Calculated properties

BaCaPbSe4Sr (space group P-1) (atomic ordering with P-1 symmetry) was studied in DFT-r2SCAN, where its volume per atom equals 30.8 A^3/atom. the Ag-Li compound Ag5Li3 (space group P4/mmm) (9 GPa) was studied in WC, where its density of states within about 0.2 eV of the Fermi energy equals 0.316 states/eV per atom. Within rMS-RPBEl, Cu2O (space group Fm-3m) is found to have a volume per atom of 11.3 A^3/atom. As measured, Cu2O (Pn-3m) has a volume of 12.96 Å³/atom (diffraction). Fe2ZnAl (space group I4/mmm) (spins alternating (110) planes) was studied in DFT (LDA), where its density of states within about 0.4 eV of the Fermi energy equals 1.057 states/eV per atom, its spin polarisation in the vicinity of the Fermi level equals 13.86 % and its maximum spin magnetic moment on a single atom equals 2.040 Bohr magnetons.